compound	symmetry	case	experiment	theory	remark	result
S5 Se5 Sn4 Ti1	-	neutral S-on-Se antisite (site 5 of 5) in a sheet, 30-atom supercell	-	HISS	-	theoretical widest band gap in the vicinity of the Fermi level 1.484 eV; theoretical electronic gap between occupied and empty levels 1.484 eV
Ga2Al2NP3	P1	neutral P vacancy (site 2 of 3), 32-atom cell	-	DD-r2SCANH	doubtful: a hybrid seldom loses a moment, so this one has probably kept a false state from its start	theoretical widest band gap in the vicinity of the Fermi level 1.221 eV; theoretical electronic gap between occupied and empty levels 0.000 eV; net μ_spin per cell 0.000 μB; highest spin magnetic moment among all atomic sites 0.000 μB
Ge1 K1 S4 Y1	P2₁	neutral K-site vacancy, 28-atom supercell	undoped Ge1 K1 S4 Y1 (P21): band gap 3.15 eV	HSE06	-	theoretical widest band gap in the vicinity of the Fermi level 3.406 eV; theoretical electronic gap between occupied and empty levels 0.000 eV
indium gallium aluminum arsenide In₃Ga₂AlAs₆	Pmm2	neutral Al-on-Ga antisite, 24-atom supercell	-	r2SCAN+SOC	-	theoretical widest band gap in the vicinity of the Fermi level 0.617 eV; theoretical electronic gap between occupied and empty levels 0.617 eV
gallium(III) selenide (Ga₂Se₃)	I4₁md	-	Ga2Se3 (phase not stated): band gap 1.98 eV	TASK	-	theoretical widest band gap in the vicinity of the Fermi level 3.065 eV; theoretical electronic gap between occupied and empty levels 3.065 eV
magnesium zinc telluride MgZn₂Te₃	Cmc2₁	-	-	r2SCAN	-	theoretical widest band gap in the vicinity of the Fermi level 2.044 eV; theoretical electronic gap between occupied and empty levels 2.044 eV
alpha-vanadium pentoxide	Pmmn	Bi atom occupying a vanadium lattice site, substitution level 1/8	undoped V2O5 (Pmmn): band gap 2.2 eV	HSE06	doubtful: it relaxed to a cell whose proportions differ from the given one's by over 8%	theoretical widest band gap in the vicinity of the Fermi level 2.935 eV; theoretical electronic gap between occupied and empty levels 2.935 eV
A-type Y2O3	P-3m1	H substituting for O (6-fold site), 5.56% H	undoped Y2O3 (Ia-3): band gap 5.6 eV (approximate)	HSE06	-	theoretical widest band gap in the vicinity of the Fermi level 5.080 eV; theoretical electronic gap between occupied and empty levels 0.000 eV
zinc germanate (Zn₂GeO₄)	R-3	neutral Ge-site vacancy, 42-atom supercell	undoped Zn2GeO4 (R-3): band gap 4.68 eV	PBEsol	-	theoretical widest band gap in the vicinity of the Fermi level 0.787 eV; theoretical electronic gap between occupied and empty levels 0.787 eV
strontium titanium lead oxide Sr₂TiPbO₆	P2₁/c	N atom occupying an O lattice site (site 2 of 3), substitution level 1/24	-	Hartree-Fock	-	theoretical widest band gap in the vicinity of the Fermi level 10.46 eV; theoretical electronic gap between occupied and empty levels 10.46 eV
manganese platinum oxide MnPt₃O₈	-	two-dimensional crystal	-	HSE06	-	theoretical widest band gap in the vicinity of the Fermi level 2.862 eV; theoretical electronic gap between occupied and empty levels 2.862 eV; highest spin magnetic moment among all atomic sites 3.123 μB
Cd2Zn3S2Se3	Imm2	-	-	HSE06	-	theoretical widest band gap in the vicinity of the Fermi level 2.014 eV; theoretical electronic gap between occupied and empty levels 2.014 eV
Cu1 F1 H1 O1	P2₁/c	neutral F-site vacancy, 32-atom supercell	-	PBEsol	doubtful	theoretical widest band gap in the vicinity of the Fermi level 1.372 eV
stannite Cu₂HgSnS₄	-	-	band gap 0.83 eV (powder, UV/Vis/NIR diffuse reflectance)	HSE06	-	theoretical widest band gap in the vicinity of the Fermi level 0.799 eV; theoretical electronic gap between occupied and empty levels 0.799 eV
IGZO (InGaZnO₄)	R3m	B atom occupying a Ga lattice site, substitution level 1/4	undoped InGaZnO4 (phase not stated): band gap 3.4 eV	r2SCAN	-	theoretical widest band gap in the vicinity of the Fermi level 1.380 eV; theoretical electronic gap between occupied and empty levels 1.380 eV
strontium tantalum oxide SrTa₄O₁₁	P6₃22	Bi atom occupying a Ta lattice site (site 1 of 2), substitution level 1/8	-	r2SCAN-L	-	theoretical widest band gap in the vicinity of the Fermi level 2.339 eV; theoretical electronic gap between occupied and empty levels 2.339 eV
ordered ZnS₀.₇₅Te₀.₂₅	R3m	-	-	HLE16	-	theoretical widest band gap in the vicinity of the Fermi level 1.492 eV; theoretical electronic gap between occupied and empty levels 1.492 eV
Mg2 O1 S1	Pmmn	neutral native S interstitial, 32-atom supercell	-	DD-r2SCANH	-	theoretical widest band gap in the vicinity of the Fermi level 5.171 eV; theoretical electronic gap between occupied and empty levels 5.171 eV
elpasolite Rb₂NaInF₆	-	-	-	r2SCAN+D3(BJ)-ATM	-	theoretical widest band gap in the vicinity of the Fermi level 6.461 eV; theoretical electronic gap between occupied and empty levels 6.461 eV
Cd7 Se5 Te2	R3m	Li atom occupying a Cd lattice site (site 7 of 7), substitution level 1/21	-	r2SCAN+D3(BJ)-ATM	doubtful	theoretical widest band gap in the vicinity of the Fermi level 0.597 eV
triclinic CaGe₂O₅	-	Br atom occupying an O lattice site (site 1 of 5), substitution level 1/20	-	LAK	doubtful: a missing or small moment may come from starting with too little spin, or none	theoretical widest band gap in the vicinity of the Fermi level 2.918 eV; theoretical electronic gap between occupied and empty levels 0.000 eV
ordered PbS₀.₇₅Te₀.₂₅	Cmmm	Br atom occupying a S lattice site (site 2 of 2), substitution level 1/12	-	r2SCAN	-	theoretical widest band gap in the vicinity of the Fermi level 0.574 eV; theoretical electronic gap between occupied and empty levels 0.000 eV
cesium sodium lead fluoride CsNaPbF₆	P312	neutral H interstitial, 27-atom supercell	-	evGW0@r2SCAN	doubtful	theoretical widest band gap in the vicinity of the Fermi level 4.237 eV
lithium zinc chloride LiZnCl₃	-	neutral Li-site vacancy in a sheet, 40-atom supercell	-	HISS	-	theoretical widest band gap in the vicinity of the Fermi level 6.250 eV; net μ_spin per cell 1 μB; highest spin magnetic moment among all atomic sites 0.335 μB